DFT results

crystal & symmetry & theory & shear modulus [GPa] & Young's modulus [GPa] & measured \\
\hline
Tl₄Al₃Ge₃O₁₂F & No. 218 & DFT (r2SCAN) & 20 & 55 & - \\
SrB2O4 & C2 & DFT (r2SCAN) & 38 & 98 & - \\
Lu₂Si₂O₇ (lutetium pyrosilicate) & No. 92 & DFT (r2SCAN) & 82 & 212 & Lu2Si2O7 (C2/m): Young's modulus 178 GPa \\
Ca2Ni3O8 & C2/m & r²SCAN+U+rVV10 & 60 & 160 & - \\
Cu₁₃Cd₂Sn₃ & No. 119 & DFT (r2SCAN) & 48 & 126 & - \\
InAl₂Sb₃ & No. 36 & r²SCAN+rVV10 & 28 & 72 & - \\
alpha-zinc phosphate & - & DFT-PBEsol & 23 & 58 & - \\
Bi₄Ge₃Se₆S₆ & No. 161 & DFT (r2SCAN) & 19 & 46 & - \\